CdHgMg2S4 (I-42m, no. 121)
functional: r2SCAN meta-GGA
r2SCAN gap without the coupling: 2.03 eV

Ga2Se2Te (I41md, no. 109)
functional: r2SCAN meta-GGA
r2SCAN gap without the coupling: 2.05 eV

FFr3H2 (Immm, no. 71)
functional: r2SCAN meta-GGA
r2SCAN gap without the coupling: 2.80 eV

BaMo4O16Y2 (C2/c, no. 15)
functional: r2SCAN meta-GGA
r2SCAN gap without the coupling: 3.67 eV

CaCoH6K (F-43m, no. 216)
functional: r2SCAN meta-GGA
r2SCAN gap without the coupling: 2.42 eV

Cl6LiRbTh (P-31c, no. 163)
functional: r2SCAN meta-GGA
r2SCAN gap without the coupling: 5.36 eV

Rb2TlSb (P21/m)
functional: r2SCAN meta-GGA
r2SCAN gap without the coupling: 0.68 eV

AuCaScTe3 (Cmcm, no. 63)
functional: r2SCAN meta-GGA
r2SCAN gap without the coupling: 0.49 eV

Al2Cs2F2O3 (C2/m, no. 12)
functional: r2SCAN meta-GGA
r2SCAN gap without the coupling: 5.05 eV

F4SnSr (P4/nmm, no. 129)
functional: r2SCAN meta-GGA
r2SCAN gap without the coupling: 3.72 eV

CsLiS2Sn (C2/m, no. 12)
functional: r2SCAN meta-GGA
r2SCAN gap without the coupling: 1.73 eV

Cs2H2O4Si (P-1, no. 2)
functional: r2SCAN meta-GGA
r2SCAN gap without the coupling: 4.64 eV

Cs2O2Sn (P212121, no. 19)
functional: r2SCAN meta-GGA
r2SCAN gap without the coupling: 2.38 eV

NaO6TeV (P-31c, no. 163)
functional: r2SCAN meta-GGA
r2SCAN gap without the coupling: 1.88 eV

Ag3AuF6 (P21/c)
functional: r2SCAN meta-GGA
r2SCAN gap without the coupling: 0.96 eV

Br5KRb4 (Immm, no. 71)
functional: r2SCAN meta-GGA
r2SCAN gap without the coupling: 4.99 eV

BaSr2OsO6(O2) (P2/m)
functional: r2SCAN meta-GGA
r2SCAN gap without the coupling: 0.39 eV

Li2AgNpO6 (C2/m)
functional: r2SCAN meta-GGA
remark: Its Ag is formally divalent, but has no moment here. Opposed spins weren't tried, and may lie lower and have a far wider gap, so this state and its values may be false
r2SCAN gap without the coupling: 0.51 eV

Cs3F7Sn (P4/mbm, no. 127)
functional: r2SCAN meta-GGA
r2SCAN gap without the coupling: 4.60 eV

thallium borohydride (Imm2, no. 44)
functional: r2SCAN meta-GGA
r2SCAN gap without the coupling: 4.05 eV

BaHInPb (P3m1, no. 156)
functional: r2SCAN meta-GGA
r2SCAN gap without the coupling: 0.12 eV

AsH3NNaO3 (P63, no. 173)
functional: r2SCAN meta-GGA
r2SCAN gap without the coupling: 4.70 eV

HfIr2Sb2Zr (Pm, no. 6)
functional: r2SCAN meta-GGA
r2SCAN gap without the coupling: 1.66 eV

ADA (I-42d, no. 122)
functional: r2SCAN meta-GGA
r2SCAN gap without the coupling: 5.08 eV

Cs2F6Te (P-3m1, no. 164)
functional: r2SCAN meta-GGA
r2SCAN gap without the coupling: 4.23 eV

AgAs2InO7 (C2/c, no. 15)
functional: r2SCAN meta-GGA
r2SCAN gap without the coupling: 1.52 eV

AtBr5K2 (P-1, no. 2)
functional: r2SCAN meta-GGA
r2SCAN gap without the coupling: 1.83 eV

NaIF6 (R-3)
functional: r2SCAN meta-GGA
r2SCAN gap without the coupling: 4.57 eV

cesium enneachlorodithallate(III) (R-3c, no. 167)
functional: r2SCAN meta-GGA
r2SCAN gap without the coupling: 2.59 eV

Ag2GaSbSe4 (I-4, no. 82)
functional: r2SCAN meta-GGA
r2SCAN gap without the coupling: 0.99 eV

BaZnSbF7 (P21/c)
functional: r2SCAN meta-GGA
r2SCAN gap without the coupling: 4.97 eV

MoO6Sr2Zn (Fm-3m, no. 225)
functional: r2SCAN meta-GGA
r2SCAN gap without the coupling: 2.38 eV
observed: MoO6Sr2Zn (I4/m): band gap 2.7 eV (powder, diffuse reflectance)